Computed values

When TiS2 (titanium disulphide) (R-3m, rhombohedral) is calculated with r2SCAN+rVV10, the ΔHf is -1.5 eV atom⁻¹. When TiS2 (P-3m1) is measured, the formation enthalpy is -407 kJ/mol (powder, thermochemical tables of Kubaschewski et al.).
When Rb2W2O7 (P21/c) is calculated with DFT-HSE06, the ΔHf is -2.2 eV atom⁻¹.
We ran r2SCAN+rVV10 on GaGe6Te8 (R-3, rhombohedral) and found that its ΔHf is 0.0 eV atom⁻¹.
When ReDyB4 (Pbam, orthorhombic) is calculated with DFT-r2SCAN, the ΔHf is -0.7 eV atom⁻¹.
When Ir2NiLa3 (Pnma, orthorhombic) is calculated with DFT-r2SCAN, the ΔHf is -0.6 eV atom⁻¹.
When AgInMo2O8 (silver indium molybdate) (C2, monoclinic) is calculated with DFT-HSE06, the ΔHf is -1.6 eV atom⁻¹.
When Zr54Cu (C2/m) (no spin) is calculated with DFT-r2SCAN, the ΔHf is 0.0 eV atom⁻¹.
We ran r2SCAN+rVV10 on Te2SO7 (Pmn21) and found that its ΔHf is -1.3 eV atom⁻¹.
We ran DFT-r2SCAN on ferroelectric LiNbO3 (R3c) and found that its ΔHf is -2.8 eV atom⁻¹. Measurements on it find a formation enthalpy of -1365.2 kJ/mol (hexagonal, 298 K).
When ZnCdCu4Ge2S8 (P-42m, tetragonal) is calculated with DFT-r2SCAN, the ΔHf is -0.5 eV atom⁻¹.
We ran DFT-r2SCAN on Pd3CdO4 (Pm-3n, cubic) and found that its ΔHf is -0.8 eV atom⁻¹.
When W16Sr7SbO48 (P1, triclinic) is calculated with r2SCAN+U, the ΔHf is -2.4 eV atom⁻¹.
When Ga5Pt2Ba (Immm, orthorhombic) is calculated with DFT-r2SCAN, the ΔHf is -0.7 eV atom⁻¹.
We ran DFT-r2SCAN on CoSn2 (cobalt distannide) (C2/m, monoclinic) and found that its ΔHf is 0.1 eV atom⁻¹.
When Nb32BeMg15O96 (C2, monoclinic) is calculated with DFT-r2SCAN, the ΔHf is -3.0 eV atom⁻¹.
We ran DFT-r2SCAN on Sr2Ta2O7 (strontium pyrotantalate) (Fd-3m, cubic) and found that its ΔHf is -3.3 eV atom⁻¹.